spinel cadmium indium oxide, -0.5% uniaxial strain along [001]
functional: PBE0
frequency of the lowest Γ-point optical mode (negative values denote imaginary frequencies): 88.89 1/cm

Cr2 Ta3 in R-3m, #166
functional: LDA
DOS within ~0.2 eV of EF: 0.729 states/eV per atom

Ga1 Pd2 Sr1 in R-3m, #166
functional: MACE-MPA-0 (machine-learned potential)
enthalpy of formation: -0.70 eV/atom

InGa2Sb3 in P63mc
functional: PBEsol
Voigt–Reuss–Hill shear modulus: 24.52 GPa
Young's modulus (Voigt–Reuss–Hill average): 62.75 GPa
C11: 81.17 GPa
C12: 33.18 GPa
C13: 24.57 GPa
C33: 100.3 GPa

Sc2InAlN4 in Pm, +1% uniaxial strain along [010]
functional: HSE06
calculated energy gap: 2.85 eV

Mo1 V1 Zr2 in Fm-3m, #225
functional: MACE-MPA-0 (machine-learned potential)
remark: not the ground state
enthalpy of formation: 0.11 eV/atom

magnesium thioindate in I-42m, #121, on the lattice of MgIn2Se4
functional: r2SCAN+D3(BJ)
one-third of the trace of the high-frequency dielectric tensor: 4.630
orientationally averaged refractive index in the long-wavelength limit: 2.152

Al3 As3 Ga1 Sb1 in Cm, #8
functional: r2SCAN
frequency of the lowest Γ-point optical mode (negative values denote imaginary frequencies): 61.66 1/cm

Be1 Li1 P1 in R-3m, #166
functional: PBEsol
volume per atom: 13.1 Å³/atom
experiment: Be1 Li1 P1 (P4/nmm): volume = 13.15 Å³/atom (diffraction)

Ag2 Al1 Sr1 in R3m, #160, on the lattice of SrAg2Zn
functional: vdW-DF-cx
DOS within ~0.2 eV of EF: 0.561 states/eV per atom
Fermi velocity averaged over the Fermi surface: 6.167 10⁵ m/s

Ge3 Mo2 Si1 in Cm, #8
functional: HSE06
remark: doubtful: the average over energy may be far from the value at the Fermi level itself, and can even change the other way
DOS within ~0.2 eV of EF: 0.061 states/eV per atom

In3 Rh2 in P-3m1, #164, -0.8% uniaxial strain along [0001]
functional: PET-OMat-S (machine-learned potential)
strain energy per atom: 0.581 meV/atom
uniaxial stress σ (positive in tension): -1.215 GPa

As1 Ca2 Ir3 in R-3m, #166
functional: r2SCAN
frequency of the lowest Γ-point optical mode (negative values denote imaginary frequencies): -30.17 1/cm

Mg1 S1 Se1 Zn1 in P1, #1
functional: B3LYP
calculated min. direct gap: 3.276 eV

Mo1 Te6 V2 in C2/m, #12
functional: HSE06+D3(BJ)
volume per atom: 22.6 Å³/atom

O9 Sn1 Sr3 Ti2 in P-3m1, #164, -1.2% uniaxial strain along [11-20]
functional: PBEsol
εs: 118.7

Al1 Cu4 Zn1 in C2/m, #12, +0.75% biaxial strain in the (100) plane
functional: PBEsol
remark: without LO-TO splitting
maximum zone-center phonon frequency (no LO-TO splitting): 306 1/cm

Ta1 Zr2 in Cmmm, #65
functional: r2SCAN+D3(BJ)
DOS within ~0.2 eV of EF: 1.669 states/eV per atom

Ge4SSeTe2 in R3m
functional: HSE12s
volume per atom: 24.7 Å³/atom

In2SnS5 in P1
functional: optPBE-vdW
volume per atom: 29.9 Å³/atom

Co3 Si2 Zr1 in P6/mmm, #191
functional: PET-OMat-S (machine-learned potential)
enthalpy of formation: -0.68 eV/atom

Ni8 Sn1 in I4/mmm, #139, +3% biaxial strain in the (001) plane, other dimensions held
functional: r2SCAN
frequency of the lowest Γ-point optical mode (negative values denote imaginary frequencies): 114.2 1/cm

Au3 Mn1 S4 in I-42m, #121
functional: WC
net spin moment: 0.26 μB per atom

Ti1 V3 in P4/mmm, #123
functional: PBEsol
C13: 140.0 GPa
C33: 229.9 GPa
C44: 21.83 GPa
direction-averaged ωp: 7.397 eV
free-carrier plasma energy in the ab plane: 7.332 eV
Drude plasma frequency for light polarized along c: 7.527 eV

Al2 Ga1 In2 P5 in I-4m2, #119
functional: HSE06
calculated min. direct gap: 2.224 eV

Hg1 Mg2 O3 in P-6m2, #187
functional: MACE-MPA-0 (machine-learned potential)
Voigt–Reuss–Hill shear modulus: 17.25 GPa
Young's modulus (Voigt–Reuss–Hill average): 48.76 GPa
C11: 114.3 GPa
C12: 106.7 GPa
C13: 71.30 GPa
C33: 123.2 GPa

Co2 Si3 V1 in P-4m2, #115
functional: LDA (VWN)
DOS within ~0.2 eV of EF: 0.473 states/eV per atom

Hf1 N1 Nb2 in P4/nmm, #129, +1% biaxial strain in the (001) plane
functional: r2SCAN
volume per atom: 15.2 Å³/atom

ilmenite-type zinc tin trioxide, +3.6% uniaxial strain along [0001]
functional: PBEsol
frequency of the lowest Γ-point optical mode (negative values denote imaginary frequencies): 104.0 1/cm

Ba1 Cu2 Hf1 S4 in I222, #23, +2.4% uniaxial strain along [100], other dimensions held
functional: DD-RSH-CAM
calculated min. direct gap: 3.206 eV

Ga5 N2 P3 in R3m, #160
functional: PET-MAD-S 1.6+D3(BJ) (machine-learned potential)
frequency of the lowest Γ-point optical mode (negative values denote imaginary frequencies): 62.65 1/cm

Ge1 S2 Se6 Sn3 in P3m1, #156, +0.8% biaxial strain in the (0001) plane
functional: TM
calculated min. direct gap: 0.586 eV